First-principles data

crystal	symmetry	functional	result	lab value
sodium trioxovanadate(V) (NaVO3)	C2/c	r2SCAN+rVV10	V/N 11.5 Å³ per atom	NaVO3 (Cc): volume = 13.74 Å³/atom (diffraction)
KMg4BiP2	R-3m	r2SCAN+rVV10	density 3.28 g/cc; cohesive energy of the solid 2.86 eV atom⁻¹	-
Cs5AuSe2	P4/nmm	r2SCAN+rVV10	V/N 45.7 Å³ per atom	-
ordered Cd0.25Zn0.75Te	P-43m	HSE06 hybrid DFT	formation energy from the elements -0.60 eV atom⁻¹	-